Calculated properties

Formula; Space group; System; expt.; Theory; Remark; Result
wurtzite MgTe; P6₃mc, No. 186; -; volume 33.00 Å³/atom (diffraction); PET-OMat-S (machine-learned potential); -; average volume per atom 34.5 Å^3/atom
antiperovskite MgCCo₃; Pm3̄m, No. 221; AFM stacking of FM (111) layers; -; DFT-LDA; -; magnetic moment per atom 0.00 μB per atom
Ti₄PdNi₃Si₄; Pm, No. 6; -; -; MACE-MPA-0 (machine-learned potential); -; average volume per atom 13.7 Å^3/atom
Ag₂SeBr₆; Fm3̄m, No. 225; -; -; PET-OMAD-S (machine-learned potential); without LO-TO splitting; maximum zone-center phonon frequency (no LO-TO splitting) 239 cm⁻¹